Computed values

[HSE06] MnInCr2O6 in No. 1: calculated minimum direct band gap = 2.62 eV
[HSE06] BaSr4U3O14 in No. 64: calculated minimum direct band gap = 3.98 eV, calculated SOC-corrected band gap = 3.56 eV, calculated minimum vertical band gap in the presence of SOC = 3.56 eV
[HSE06] Na2CoS2 in No. 72: calculated minimum direct band gap = 3.46 eV
[r2SCAN+U] AcCrSbO6 in No. 9: calculated minimum direct band gap = 1.17 eV, calculated SOC-corrected band gap = 1.13 eV
[HSE06] Sr4PI5 in No. 12: calculated minimum direct band gap = 2.79 eV, calculated SOC-corrected band gap = 2.74 eV, calculated minimum vertical band gap in the presence of SOC = 2.77 eV
[HSE06] Al2SbAs in I-42d: calculated minimum direct band gap = 1.83 eV, calculated SOC-corrected band gap = 1.68 eV, calculated minimum vertical band gap in the presence of SOC = 1.68 eV
[HSE06] forsterite (Mg2SiO4) in Pnma: calculated minimum direct band gap = 6.69 eV, calculated SOC-corrected band gap = 6.69 eV; vs experiment: band gap 8.8 eV (forsterite, olivine, approximate), band gap 7.8 eV (forsterite)
[r2SCAN+U+rVV10] RbCoAsCl6 in No. 5: calculated minimum direct band gap = 2.83 eV
[HSE06] Ca3SmSb3 in Cc (remark: 4f levels left out): calculated minimum direct band gap = 1.13 eV, calculated SOC-corrected band gap = 0.69 eV, calculated minimum vertical band gap in the presence of SOC = 0.95 eV
[HSE06] C13H12BrCl2NO5 in P-1: calculated minimum direct band gap = 3.87 eV, calculated SOC-corrected band gap = 3.78 eV
[r2SCAN+rVV10] HgTlAt in No. 129: calculated minimum direct band gap = 1.80 eV, calculated SOC-corrected band gap = 0.58 eV, calculated minimum vertical band gap in the presence of SOC = 1.29 eV
[HSE06] C8H11Cl2NPtSe in No. 2: calculated minimum direct band gap = 3.83 eV, calculated SOC-corrected band gap = 3.69 eV, calculated minimum vertical band gap in the presence of SOC = 3.71 eV
[HSE06] Na4PbS4 in No. 114: calculated minimum direct band gap = 2.40 eV, calculated SOC-corrected band gap = 2.41 eV, calculated minimum vertical band gap in the presence of SOC = 2.41 eV
[HSE06] K2VP2S7 in No. 12: calculated minimum direct band gap = 2.12 eV
[GW (G0W0 from r2SCAN)] CaMoO4 in No. 12: calculated minimum direct band gap = 6.89 eV, spectral weight of the quasiparticle peak at the VBM = 0.76, Z_CBM = 0.81, calculated SOC-corrected band gap = 6.89 eV, calculated minimum vertical band gap in the presence of SOC = 6.89 eV; vs experiment: CaMoO4 (tetragonal scheelite, I41/a): band gap 4.5 eV (single crystal, optical absorption), band gap 3.79 eV (powder, UV-vis diffuse reflectance)
[r2SCAN+rVV10] C6H6NO5P in No. 43: calculated minimum direct band gap = 3.55 eV
[HSE06] Rb3LiPa2S6 in No. 12: calculated minimum direct band gap = 2.19 eV
[HSE06] BaSr2I6 in No. 12: calculated minimum direct band gap = 4.54 eV, calculated SOC-corrected band gap = 4.18 eV, calculated minimum vertical band gap in the presence of SOC = 4.28 eV
[HSE06] CaNpCl6 in No. 12: calculated minimum direct band gap = 3.56 eV
[HSE06] Ag3ZrBr7 in Cm: calculated minimum direct band gap = 3.05 eV, calculated SOC-corrected band gap = 2.95 eV
[HSE06] Cs8I3Br5 in No. 166: calculated minimum direct band gap = 5.06 eV, calculated SOC-corrected band gap = 4.76 eV, calculated minimum vertical band gap in the presence of SOC = 4.76 eV
[HSE06] FrRb2Au3P2 in No. 166: calculated minimum direct band gap = 1.77 eV, calculated SOC-corrected band gap = 1.68 eV, calculated minimum vertical band gap in the presence of SOC = 1.75 eV
[HSE06] NaLiB2N2H10 in No. 2: calculated minimum direct band gap = 5.81 eV, calculated SOC-corrected band gap = 5.53 eV
[HSE06] C15H19AgBrN3O in P-1: calculated minimum direct band gap = 3.80 eV, calculated SOC-corrected band gap = 3.78 eV